Computed values

* SrAg2Cu [R3m]: HSE06 hybrid DFT volume 24 Å^3/atom
* Cs4OBrI [I4mm]: SevenNet-0 (machine-learned potential) volume 46 Å^3/atom
* Mg2YAg [F-43m]: vdW-DF-C09 volume 22 Å^3/atom
* RhCu4Al5 [P4/m]: DFT (PBEsol) volume 13 Å^3/atom
* La2AlInO6 [R-3]: DFT-LDA volume 12 Å^3/atom
* ordered In0.5Al0.5P [P-4m2], +1.5% (110) biaxial strain: GFN1-xTB (tight binding) volume 24 Å^3/atom
* LaSbS2F2 [Pmn2_1]: r2SCAN meta-GGA volume 20 Å^3/atom
* Ta4Mo5 [P-3m1]: EAM (force field) volume 17 Å^3/atom
* RaMg2Se3 [Immm]: HSE06 hybrid DFT volume 27 Å^3/atom
* Zn3PdCu4 [Im-3m]: r2SCAN meta-GGA volume 13 Å^3/atom
* tetradymite-type Bi2Se2Te: PET-OMat-S+D3(BJ) (machine-learned potential) volume 30 Å^3/atom; vs observed: volume 29.43 Å³/atom (diffraction)
* 1T-SnSe2 [P-3m1]: rev-vdW-DF2 volume 26 Å^3/atom; vs observed: volume 25.74 Å³/atom (diffraction)